At the r2SCAN level, LaCoGa (P4/nmm) shows a net magnetic moment μ of 0.0 Bohr magnetons per atom. At the r2SCAN level, Sn3Au3ZrCa2 (Imm2) shows a ΔH_f of -0.7 eV/atom. According to r2SCAN, ZnK3P2H (Cm) has an average volume per atom of 30 Å3/atom. At the HSE06 under pressure (with r²SCAN's cells and pressures) level, AgReO4 (I41/a) shows a HSE06 volume deformation potential of the minimum direct band gap of 4.97 eV. According to r2SCAN, V3Sn (Pm-3n) has a D_calc of 7.10 g cm⁻³, an atomization energy per atom of 4.47 eV/atom and a D(E_F) of 0.18 per eV per atom. According to HSEsol, stannite copper cadmium germanium sulfide has a calculated VBM–CBM gap of 1.7 eV. When Cu2CdGeS4 (orthorhombic wurtzite-like, Pmn21) is measured, the band gap is 2.05 eV (quoted from earlier experiment). At the HSE06 level, CsCl-type iron monosilicide shows a calculated VBM–CBM gap of 0.0 eV. Experimentally, FeSi (cubic) has a band gap of 0.06 eV (approximate, at or below 100 K; gap disappears on warming). According to r²SCAN+D4, butter of arsenic (P2_12_12_1) has an average volume per atom of 28 Å3/atom. According to r²SCAN+U, VCo2O4 (Imma) has a ΔH_f of -1.8 eV/atom. According to r²SCAN+rVV10, CrVO4-type thallic phosphate has a D_calc of 6.44 g cm⁻³, a ΔE vs. competing phases of -35 meV/atom and an atomization energy per atom of 4.69 eV/atom. According to HSEsol, caesium bromide (Cmcm) has a calculated minimum vertical gap between the valence and conduction bands of 5.47 eV and a D_calc of 4.22 g cm⁻³. In the lab, CsBr (CsCl type, Pm-3m) shows a band gap of 7.3 eV (mostly low-temperature values). In the lab, CsBr (Pm-3m) shows a density of 4.44 g/cm³ (Tl-activated scintillator). According to r2SCAN, KH2I2 (P-4m2) has a net magnetic moment μ of 0.0 Bohr magnetons per atom.